{"formula": "strontium calcium tin oxide SrCaSn2O6", "sg": "P4/mmm", "xc": "LDA", "density [g/cm³]": 5.968, "mean distance to the nearest neighbour [Å]": 2.166, "lattice constant a [Å]": 5.662, "lattice constant c [Å]": 4.002, "mean distance from the Sn site to its 6 nearest neighbours [Å]": 2.002}
{"formula": "F2Ge2O", "sg": "C2/m", "case": "-0.5% biaxial strain in the (001) plane", "xc": "vdW-DF-cx", "volume [Å³/atom]": 15}
{"formula": "ordered Hf0.75Zr0.25O2", "sg": "P1", "xc": "r²SCAN", "volume [Å³/atom]": 11}
{"formula": "C2N2S2Sr", "sg": "C2/c", "xc": "r²SCAN", "formation energy [eV/atom]": -0.6}
{"formula": "Fe3Co2Ni", "sg": "Cmmm", "case": "-1% uniaxial strain along [010]", "xc": "MACE-MPA-0 (machine-learned potential)", "remark": "doubtful: it relaxed to a cell whose proportions differ from the given one's by over 8%", "volume [Å³/atom]": 12}
{"formula": "rubidium bismuth oxide RbBiO3", "sg": "Pm-3m", "xc": "r²SCAN", "Poisson's ratio (Hill average)": 0.192, "longitudinal speed of sound in a polycrystal [km/s]": 5.358, "transverse speed of sound in a polycrystal [km/s]": 3.308, "elastic Debye temperature [K]": 435.3}
{"formula": "GeSi7", "sg": "Pm", "xc": "PET-MAD-S 1.6 (machine-learned potential)", "volume [Å³/atom]": 20}
{"formula": "yttrium scandium indium nitride Y6ScInN8", "sg": "C2/m", "xc": "LDA", "theoretical band gap [eV]": 0.4}
{"formula": "yttrium scandium aluminum nitride YSc4AlN6", "sg": "Cm", "xc": "HSE03", "theoretical smallest direct gap [eV]": 1.262}
{"formula": "O5SbTa", "sg": "Pmma", "xc": "PBEsol", "formation energy [eV/atom]": -2.1}
{"formula": "aluminum oxide chloride", "sg": "Pmmn", "xc": "rev-vdW-DF2", "volume [Å³/atom]": 15, "expt.": "volume 16.71 Å³/atom (diffraction)"}
{"formula": "AuSSbSe", "sg": "R3m", "xc": "PBE+D3", "elastic constant C13 [GPa]": 53.37, "elastic constant C33 [GPa]": 160.5, "elastic constant C44 [GPa]": 0.95, "Poisson's ratio (Hill average)": 0.440}